{"compound": "tetragonal gadolinium cuprate", "space_group": "I4/mmm", "method": "r²SCAN", "volume per atom [Å^3/atom]": 12.8, "observed": "volume = 12.85 Å³/atom (diffraction)"}
{"compound": "antimonselite (antimony selenide)", "method": "PBE0", "volume per atom [Å^3/atom]": 29.5, "observed": "volume = 26.92 Å³/atom (diffraction)"}
{"compound": "SrZrO3", "space_group": "Pnma", "method": "GGA-PBEsol", "volume per atom [Å^3/atom]": 13.7, "observed": "volume = 13.79 Å³/atom (diffraction)"}
{"compound": "anatase titanium dioxide", "method": "MS2", "volume per atom [Å^3/atom]": 11.4, "observed": "volume = 11.37 Å³/atom (298 K, diffraction)"}
{"compound": "rhombohedral YbFe2O4", "space_group": "R-3m", "method": "PBE+D3", "remark": "D3 may have made this false", "volume per atom [Å^3/atom]": 12.2, "observed": "volume = 12.33 Å³/atom (diffraction)"}
{"compound": "B2 RhGa", "method": "rVV10", "volume per atom [Å^3/atom]": 14.3, "observed": "volume = 13.55 Å³/atom (diffraction)"}
{"compound": "LiNiPO4", "space_group": "Pnma", "method": "HSE", "volume per atom [Å^3/atom]": 9.8, "observed": "volume = 9.81 Å³/atom (diffraction)"}
{"compound": "dolomite calcium magnesium carbonate", "method": "PBEsol, at 300 K with vibrations, on the crystal relaxed again in that", "volume per atom [Å^3/atom]": 10.8, "observed": "volume = 10.69 Å³/atom (diffraction)"}
{"compound": "Rh2VSn", "space_group": "I4/mmm", "method": "PET-OMATPES (a learned potential that was trained on r²SCAN), at its own relaxed structure and not DFT's", "volume per atom [Å^3/atom]": 15.2, "observed": "volume = 15.04 Å³/atom (diffraction)"}
{"compound": "FeSi-type osmium monosilicide", "method": "rVV10", "volume per atom [Å^3/atom]": 14.1, "observed": "volume = 13.22 Å³/atom (diffraction)"}
{"compound": "monoclinic Na6Si3OS8", "space_group": "P21/c", "method": "r²SCAN", "volume per atom [Å^3/atom]": 22.0}
{"compound": "Hg7InS6Cl5", "space_group": "P-1", "method": "revPBE", "remark": "it relaxed far from the starting structure", "volume per atom [Å^3/atom]": 32.2, "observed": "volume = 25.02 Å³/atom (293 K, diffraction)"}
{"compound": "orthorhombic barium bromide", "space_group": "Pnma", "method": "PBE+D3", "volume per atom [Å^3/atom]": 33.6, "observed": "volume = 33.90 Å³/atom (diffraction)"}
{"compound": "orthorhombic RbCuZrSe3", "space_group": "Cmcm", "method": "rVV10", "volume per atom [Å^3/atom]": 25.8}
{"compound": "alpha-tungsten monoboride", "space_group": "I41/amd", "method": "r²SCAN, at 300 K with vibrations", "volume per atom [Å^3/atom]": 10.4, "observed": "volume = 10.27 Å³/atom (diffraction)"}
{"compound": "D022 VAl3", "space_group": "I4/mmm", "method": "optB88-vdW", "volume per atom [Å^3/atom]": 14.7}